## alpha-Li₂O
PBE0 results
calculated direct band gap: 7.883 eV

## Ba2MgCaSe4 in P2/m
r²SCAN results
hole effective mass mh* harmonically averaged over directions: 0.448 m₀

## Zn3V2O8 in P-1, at 15 GPa
OFR2 results
calculated direct band gap: 2.185 eV
experimental value: Zn3V2O8 (Cmce) at ambient pressure: band gap = 2.96 eV (powder, UV-vis absorption edge with integrating sphere)

## Cd4HgZnS6 in P3m1
MACE-MPA-0 (machine-learned potential) results
elastic constant C44: 13.80 GPa
Poisson's ratio (Hill): 0.360
vL (polycrystal): 3.850 km/s
isotropic aggregate VS: 1.801 km/s
elastic Debye temperature θD: 205.3 K

## In3GaTe2Se2 in R3m, +1.5% shear strain between [1-100] and [11-20]
LDA results
energy difference ΔE with respect to the unstrained lattice: 0.482 meV/atom
τ_shear: 0.344 GPa

## ordered TiIn₀.₅Ga₀.₅ in P4/mmm
r2SCAN-L results
mean atomic volume: 17.3 A^3/atom

## NaCa₂AsO in P4/mmm
SOGGA results
hole effective mass mh* harmonically averaged over directions: 0.175 m₀
isotropic shear modulus μ (Hill approximation): 49.30 GPa
E_Hill: 117.2 GPa
elastic constant C11: 137.6 GPa
elastic constant C12: 38.31 GPa

## Cs4TlBr5 in I4, +0.5% biaxial strain in the (001) plane
r²SCAN results
εs: 8.0

## weberite-type La3TaO7 in Cmcm, -2% uniaxial strain along [010]
r²SCAN results
lowest zone-center optical phonon frequency (negative if imaginary): 41.01 cm⁻¹
mean electronic dielectric constant ε∞: 4.503
n_avg (long-wavelength limit, mean over directions): 2.122

## Y2IrSi in Amm2, +2% uniaxial strain along [001]
PBEsol results
mean atomic volume: 21.4 A^3/atom

## KZnP in P-6m2
TPSS results
calculated band gap: 0.93 eV

## Ti₂GeC in R3m
HSE06 results
lowest zone-center optical phonon frequency (negative if imaginary): 121.8 cm⁻¹

## ordered Zn₀.₂₅Hg₀.₇₅S in P-43m
PBEsol results
mean atomic volume: 23.8 A^3/atom

## NbGe (niobium germanide) in P2₁3
HSE06 results
mean density of states in a window of roughly ±0.2 eV centred on EF: 0.315 states/eV per atom

## intermetallic SrPdZnGa₂ in I-4m2
HSE06 results
remark: without LO-TO splitting
highest optical phonon frequency at Γ: 195 cm⁻¹

## MgCdPt₂O₆ (magnesium cadmium platinum oxide) in R3
r2SCANh results
calculated direct band gap: 2.051 eV

## Y2ScInN4 in Pmmm
SCAN+rVV10 results
hole effective mass mh* harmonically averaged over directions: 0.440 m₀

## intermetallic Ce₂Ru₂Zn in Immm
r2SCAN+rVV10 results
calculated band gap: 0.00 eV

## ZrS₂Br₂ in C2/m, +2% biaxial strain in the (001) plane, other dimensions held
r2SCAN+D3(BJ) results
remark: without LO-TO splitting
highest optical phonon frequency at Γ: 555 cm⁻¹

## zinc-blende BeS in F-43m, +2% biaxial strain in the (110) plane, other dimensions held
PBEsol results
calculated direct band gap: 5.232 eV

## MgPd2Sn in Fm-3m
PBEsol+D3(BJ)-ATM results
remark: without LO-TO splitting
highest optical phonon frequency at Γ: 262 cm⁻¹

## Ge₄SF₆ in R3
HSE06+D3(BJ) results
conduction-band effective mass: 0.91 m₀

## TaTi₃S₄Se₄ in P3m1
rVV10 results
remark: without LO-TO splitting
highest optical phonon frequency at Γ: 355 cm⁻¹

## intermetallic VPd₂Ag in P4/mmm
PBEsol results
bulk modulus: 178 GPa

## intermetallic TiNbMoPt in F-43m
SevenNet-l3i5 (machine-learned potential) results
formation energy per atom: -0.52 eV atom⁻¹

## K₃Na₆As₂P in Immm, +3% biaxial strain in the (010) plane
PET-OMat-S (machine-learned potential) results
remark: without LO-TO splitting
highest optical phonon frequency at Γ: 195 cm⁻¹

## stibnite-type Bi₂S₃, +1.2% shear strain between [010] and [100]
HSE06+D3 results
lowest zone-center optical phonon frequency (negative if imaginary): 14.26 cm⁻¹

## BaAg4As2 in R-3m
LDA results
mean density of states in a window of roughly ±0.2 eV centred on EF: 0.142 states/eV per atom

## In2PdNi in P4/mmm
r²SCAN results
mean atomic volume: 16.4 A^3/atom

## intermetallic Ta₃Al₂ in P4/mbm
PBEsol results
bulk modulus: 185 GPa

## AlNbO₄ (aluminum niobium oxide) in P2/c, +2% biaxial strain in the (100) plane, other dimensions held
LDA results
energy difference ΔE with respect to the unstrained lattice: 10.61 meV/atom
average in-plane normal stress (+ tensile, − compressive): 8.836 GPa

## ordered Cs₁.₅Li₁.₅Sb in R-3m
LDA results
lowest zone-center optical phonon frequency (negative if imaginary): 33.94 cm⁻¹
mean electronic dielectric constant ε∞: 6.511
n_avg (long-wavelength limit, mean over directions): 2.552